DFT results

compound  space group  system  method  remark  result  experimental value
NiPtF6  R-3, no. 148  -1.5% biaxial strain in the (10-10) plane  B1WC  -  largest single-site spin moment (m_max) 1.755 Bohr magnetons  -
InGaAlVAs4  Pm, no. 6  +1.6% uniaxial strain along [100]  PBEsol  -  largest single-site spin moment (m_max) 1.774 Bohr magnetons; E_strain 1.267 meV/atom; uniaxial stress (tension positive) 1.081 GPa  -
Sr2YFeO6  Fm-3m, no. 225  -  WC  not the ground state  largest single-site spin moment (m_max) 2.338 Bohr magnetons  -
Fr2Mn2BrCl5  Amm2  +2.4% uniaxial strain along [100], other dimensions held  HSE06  not the ground state  largest single-site spin moment (m_max) 4.623 Bohr magnetons  -
NbVF6  I4/mmm  -  v2-sregTM  -  largest single-site spin moment (m_max) 2.356 Bohr magnetons  -
Cd2MnI5Cl  Cm  -3% uniaxial strain along [100]  PBEsol+SOC  -  largest single-site spin moment (m_max) 4.351 Bohr magnetons; highest atom-resolved orbital moment mL in absolute value 0.018 Bohr magnetons  -
BaCo2F6  P-31m, no. 162  +2.4% uniaxial strain along [11-20]  LDA+SOC  -  largest single-site spin moment (m_max) 2.639 Bohr magnetons; highest atom-resolved orbital moment mL in absolute value 0.541 Bohr magnetons  -
CsCoS2  Immm  -3.6% uniaxial strain along [001], other dimensions held  HSE06  -  largest single-site spin moment (m_max) 2.746 Bohr magnetons; E_strain 2.837 meV/atom; uniaxial stress (tension positive) -0.865 GPa  -
CuBi2F8  C2/m, no. 12  -  PBEsol+SOC  -  largest single-site spin moment (m_max) 0.711 Bohr magnetons; highest atom-resolved orbital moment mL in absolute value 0.149 Bohr magnetons  -
RbFeSe2  C2/c, no. 15  -  GAM  -  largest single-site spin moment (m_max) 3.310 Bohr magnetons  ordered moment = 2.66 μB (powder, for Fe, neutron diffraction)
Sr2Mn2OTe2F2  I4/mmm, no. 139  -  PBEsol+SOC  -  largest single-site spin moment (m_max) 4.141 Bohr magnetons; highest atom-resolved orbital moment mL in absolute value 0.002 Bohr magnetons  -
RbRuF6  R-3m  -  r2SCAN  -  largest single-site spin moment (m_max) 1.839 Bohr magnetons  -
Ba2CuNiO4  C2/m, no. 12  -1% biaxial strain in the (001) plane  SCAN0  -  largest single-site spin moment (m_max) 0.683 Bohr magnetons  -
stannite CuMn2InSe4  -  -  AM05  -  largest single-site spin moment (m_max) 4.134 Bohr magnetons  -
AgMn2GaSe4  I-42m  on the lattice of AgCd2GaSe4  HSE06  -  largest single-site spin moment (m_max) 4.622 Bohr magnetons  -
Mn2F3I  Cm, no. 8  -  DD-RSH-CAM  not the ground state  largest single-site spin moment (m_max) 4.688 Bohr magnetons  -
FeAuF6  R-3, no. 148  -  PBEsol  -  largest single-site spin moment (m_max) 3.478 Bohr magnetons  -
Ag2NiSnS4  Fmm2, no. 42  -  HSE06  -  largest single-site spin moment (m_max) 1.617 Bohr magnetons  -
TlMnF6  R-3, no. 148  on the lattice of TlCoF6  HSE06  doubtful: the result may owe much to the strain of another method's geometry  largest single-site spin moment (m_max) 2.802 Bohr magnetons  -
CoGa2Se4  I-42m, no. 121  +1.5% biaxial strain in the (001) plane  rev-vdW-DF2+U+SOC  -  largest single-site spin moment (m_max) 2.523 Bohr magnetons; highest atom-resolved orbital moment mL in absolute value 0.171 Bohr magnetons  -
SmNi2P2  Fmmm, no. 69  +3% biaxial strain in the (001) plane, other dimensions held  MS0  doubtful: the run may have ended in a false, metastable or unconverged electronic or spin state  largest single-site spin moment (m_max) 3.902 Bohr magnetons  -
XA-type Ti2CoAl  -  -  HSE06  doubtful  largest single-site spin moment (m_max) 1.512 Bohr magnetons  -
CaRuO4  I41/a, no. 88  -  PBEsol  -  largest single-site spin moment (m_max) 0.796 Bohr magnetons  -
lanthanum orthochromite  R-3c, no. 167  -  PBEsol  not the ground state  largest single-site spin moment (m_max) 2.274 Bohr magnetons  LaCrO3 (Pnma): ordered moment = 2.45 μB (for Cr, 4.2 K)